At the DFT (r2SCAN) level, O6 Sn2 Zr1 (space group #162) shows an incompressibility of 202 GPa.
According to DFT (r2SCAN), the hydrogen interstitial in Mg1 Mn2 P2 (space group #164) has a binding energy (BE) of one additional H atom of -0.83 eV, a relaxation volume of one H interstitial of 1.0 Å³ and a change in total cell magnetisation on addition of one hydrogen atom of 1 μ_B.
According to DFT (r2SCAN), Sr2TiGeO6 (space group P4/mmm) has a total magnetic moment per atom of 0.0 μB/atom.
When Li2IrO3 (C2/m) is measured, the band gap is 0.34 eV (optical conductivity onset). At the hybrid DFT (HSE06) level, Li2IrO3 (space group P21/m) shows a calculated Eg of 1.5 eV.